First-principles data

[PBEsol+D3(BJ)-ATM] RbMgH2F (#123): static dielectric constant κ = 7.9
[PBEsol] Rb2PtTe2 (#71): static dielectric constant κ = 10.6
[PBEsol] Zn3CdO2S2 (#5) (remark: doubtful): static dielectric constant κ = 11.2
[r2SCAN] RbCa2Cl5 (#71): static dielectric constant κ = 7.9
[PBEsol] germanium disulfide (GeS2) (#43): static dielectric constant κ = 7.0
[PBEsol] CaPbCdO2I2 (#8): static dielectric constant κ = 16.3
[PBEsol] ZnS (P42/mnm): static dielectric constant κ = 8.5; vs experimental value: ZnS (F-43m): static permittivity = 8.9 (300 K, oscillator fit to infrared reflectivity)
[PBEsol] ordered Cd0.25Zn0.75S (#38), -0.8% equibiaxial strain in (001): static dielectric constant κ = 9.3
[PBEsol] NaBaHgAs (#216) (remark: doubtful): static dielectric constant κ = 46.1
[PBEsol] NaPbSeCl (#160): static dielectric constant κ = 15.0
[r2SCAN+D3(BJ)] MgGa2GeO6 (#146), with the lattice vectors of MgGa2SnO6: static dielectric constant κ = 15.3
[PBEsol] Sr4PBiO (I4mm) (remark: doubtful): static dielectric constant κ = 25.6